Simulation summary

[r2SCAN0] Pb₂NbO₂(SeO₃)₂Cl (P2₁, no. 4): theoretical direct band gap = 4.84 eV
[r2SCAN0] osmium diselenide (Pa3̄, no. 205): theoretical direct band gap = 1.76 eV
[HSE06+D3] rock-salt silver(I) chloride: theoretical direct band gap = 4.64 eV [expt.: smallest direct gap 5.1 eV (roughly, at an unstated temperature, from the absorption edge)]
[HSE06+D3] Zn₃In₂S₆ (P3m1, no. 156): theoretical direct band gap = 1.04 eV [expt.: band gap 2.8 eV (optical absorption)]
[G₀W₀@r2SCAN] calcium diiodide (P3̄m1, no. 164), on the r2SCAN+rVV10 structure: theoretical direct band gap = 6.78 eV
[r2SCAN0] K2Hg3Sn2S8 (Aea2): theoretical direct band gap = 3.87 eV
[evGW0] BaPd(IO₃)₄ (P1, no. 1), on the r2SCAN structure: theoretical direct band gap = 4.62 eV [expt.: band gap 1.97 eV (UV-vis diffuse reflectance)]
[DFT (PBEsol)] rock-salt rubidium bromide: theoretical direct band gap = 4.22 eV [expt.: band gap 7.4 eV (rocksalt)]
[RPBE] Fe₂Ge₃ (P4̄c2, no. 116): theoretical direct band gap = 0.28 eV
[QSGW with the vertex] cotunnite (lead dichloride), on the r2SCAN+rVV10 structure: theoretical direct band gap = 6.21 eV [expt.: band gap 4.88 eV (orthorhombic, 298 K)]
[MS2] K₂ZnSn₂Se₆ (P4/ncc, no. 130): theoretical direct band gap = 1.95 eV
[evGW0] CsYZnSe₃ (Cmcm, no. 63), on the r2SCAN+rVV10 structure: theoretical direct band gap = 4.01 eV [expt.: band gap 2.41 eV ((010) face, optical)]